NbO(AsO4) (#62) by HSE06 → calculated band gap 3.96 eV
Sc3RhAl3Si2 (#189) by r²SCAN → reflectance (450 nm) 50 %, reflectance (550 nm) 46 %, reflectance (633 nm) 51 %, reflectance (650 nm) 50 %
C22H28N4O6 (#2) by r2SCAN+rVV10 → mean Bader basin volume (C) 8.4 Å³, mean Bader basin volume (H) 5.5 Å³, mean Bader basin volume (O) 17.8 Å³, mean Bader basin volume (N) 14.0 Å³
Bi2MnTe4 (C2/m) by r2SCAN+rVV10 → energy of formation -0.33 eV per atom
Rb2(O2)F2 (#14) by r²SCAN → electrons per atom (filled shells, Rb 4p) 6.0, band centre from the valence band top (filled shells, Rb 4p) -7.59 eV, electrons per atom (filled shells, O 2p) 3.7, band centre from the valence band top (filled shells, O 2p) -5.80 eV, electrons per atom (filled shells, F 2p) 5.9, band centre from the valence band top (filled shells, F 2p) -0.31 eV
C5H6N2O4 (#15) by r2SCAN+rVV10 → energy of formation -0.06 eV per atom
PbCuF5 (C2/c) by HSE06 → calculated least direct gap 1.49 eV, calculated band gap with spin-orbit coupling 1.47 eV
SrZnBi2 (#139) by r2SCAN+rVV10 → states at the Fermi level 0.16 per eV per atom
Li2PtF6 (#136) by r2SCAN shifted to the HSE06 gap → onset of direct absorption at 1 per μm 5.01 eV, calculated onset above band gap 0.21 eV, onset of direct absorption at 10 per μm 5.27 eV, direct absorption at 589 nm 0.00 per μm, efficiency of an ideal solar cell 0.5 μm thick by direct absorption 0.0 %
Ca2AuSi2 (#12) by r²SCAN → states at the Fermi level 0.32 per eV per atom
ZnInON (#29) by r²SCAN → hole mass (along c) 1.5 m_e, hole mass (along a) 1.8 m_e, hole mass (along b) 5.2 m_e
NpHICl (#160) by r2SCAN+rVV10 → net moment 0.00 μB per atom
ScZrGa4 (#71) by r²SCAN → reflectance (450 nm) 52 %, reflectance (550 nm) 50 %, reflectance (633 nm) 50 %, reflectance (650 nm) 51 %
K2ThTe3O12 (#62) by r²SCAN → volume 14.7 Å³ per atom [measured: volume 14.57 Å³/atom (293 K, diffraction)]
Y3Se2S2 (C2/m) by r2SCAN+rVV10 → reflectance (450 nm) 17 %, reflectance (550 nm) 12 %, reflectance (633 nm) 8 %, reflectance (650 nm) 8 %
Zr2NiGa8 (#123) by r²SCAN → bulk modulus 109 GPa
SrPdPt2Ga2 (#164) by r²SCAN → states at the Fermi level 0.38 per eV per atom
GaTeCl (#58) by r2SCAN + SOC → valence spin splitting 0.00 meV, valence spin splitting coefficient α 0.00 eV Å, conduction spin splitting 0.00 meV, conduction spin splitting coefficient α 0.00 eV Å
SrFe2Si2 (#70) by r²SCAN → nearest neighbours (Fe–Si) 2.30 Å, nearest neighbours (Sr–Si) 3.17 Å
MnNi2P (#62) by r²SCAN → net moment 0.00 μB per atom
UAu2Sn (I4/mmm) by r²SCAN → mean Bader charge (U) 1.69 e, mean Bader charge (Au) -0.94 e, mean Bader charge (Sn) 0.20 e
K2MgZr2S6 (#12) by r2SCAN+rVV10 shifted to the HSE06 gap → calculated onset above band gap 0.63 eV, onset of direct absorption at 10 per μm 3.21 eV, direct absorption at 589 nm 0.00 per μm, efficiency of an ideal solar cell 0.5 μm thick by direct absorption 2.9 %
ScIrZnGa (#216) by r²SCAN → states at the Fermi level 0.30 per eV per atom
YRh6Ge4 (#187) by r²SCAN → colour CIELAB (L*) 76, colour CIELAB (a*) 2, colour CIELAB (b*) 0.00, colour CIELAB (C*) 2
YIn2Sn2 (#63) by r²SCAN → unscreened plasma energy of free electrons 5.65 eV, least unscreened plasma energy over polarisations 4.26 eV, lowest plasmon 12.92 eV, plasmonic quality −ε1/ε2 at 633 nm 0.74, sunlight absorbed by an opaque piece 25 %, daylight through a 10 nm film 16 %
SbAsTeSe2 (R3m) by r2SCAN+rVV10 → field gradient Vzz (Sb) -0.083 ×10²¹ V/m², field gradient's asymmetry (Sb) 0.00, quadrupole coupling size (Sb) 1.08 MHz, highest NQR line (Sb) 0.325 MHz, field gradient Vzz (As) 0.21 ×10²¹ V/m², field gradient's asymmetry (As) 0.00
KThCl5 (C2/c) by r2SCAN+rVV10 → quadrupole coupling size (Th) 2946 MHz, highest NQR line (Th) 869 MHz
Cs2NiIrO6 (#164) by r2SCAN+U → quadrupole coupling size (Ni) 11.9 MHz, highest NQR line (Ni) 5.95 MHz, field gradient Vzz (O) -9.93 ×10²¹ V/m², field gradient's asymmetry (O) 0.59, quadrupole coupling size (O) 6.14 MHz, highest NQR line (O) 1.74 MHz
NiAl2Se4 (#166) by r²SCAN → mean spins with what they induce (Ni) 1.88 μB
TlGeVCl6 (#149) by r2SCAN+U+rVV10 → energy above hull 74 meV/atom, density 3.53 g/cm³, formation energy with spin-orbit coupling -1.163 eV/atom
BaCuAl (#198) by r²SCAN → plasma frequency 1.61 eV, rms Fermi velocity 3.52 ×10⁵ m/s, resistivity times mean free path 70.8 ×10⁻¹⁶ Ω m²
Y4CuIn (#11) by r²SCAN → nearest neighbours (Y–Cu) 2.71 Å, nearest neighbours (Y–In) 3.16 Å